DFT results

formula; symmetry; system; theory; result; experiment
BiGaO3; Pm, #6; -; DD-r2SCANH with spin-orbit coupling; calculated band gap 3.56 eV; -
DySCl; Pmmn, #59; -; r2SCAN+rVV10; volume 26.3 Å³ per atom; -
BaBeS2; I-42d, #122; -; DFT-LDA; "depth of absorption at 30.4 nm by TDDFT 101.1 nm; depth of absorption at 58.4 nm by TDDFT 8.9 nm; reflectance at 30.4 nm by TDDFT 0.52 %; reflectance at 58.4 nm by TDDFT 12.9 %; depth of absorption at 30.4 nm over that at 58.4 nm 11.3"; -
NaSrLaBr6; P3, #143; -; r2SCAN meta-GGA; energy of formation -2.23 eV per atom; -
YPd2Al3; P6/mmm; -; r2SCAN meta-GGA; resistivity at 300 K of a square wire 8 nm wide in r2SCAN 21.2 μΩ cm; -
Zn2PF; P21; -; HSE06 hybrid DFT; calculated least direct gap 2.44 eV; -
ScIn3Cl6; P21/c, #14; spin-paired calculation; r2SCAN+rVV10; energy of formation -1.60 eV per atom; -
Hf3Hg2B4; P-6m2, #187; -; r2SCAN+rVV10; volume 13.8 Å³ per atom; -
beta-In2Se3; R-3m; -; r2SCAN+rVV10; volume 25.4 Å³ per atom; volume 27.85 Å³/atom (diffraction)
Na2SrP4O12; P4/nbm, #125; -; r2SCAN meta-GGA; volume 12.7 Å³ per atom; volume 12.74 Å³/atom (diffraction)
Nb4BAs3; R3m; -; DFT (PBEsol); "logarithmic mean energy of the phonons that couple 21.4 meV; product of λ and the phonons' mean square energy 251 meV²"; -
lithium tetrafluoroaluminate (LiAlF4); C2/c, #15; -; r2SCAN+rVV10; volume 11.5 Å³ per atom; -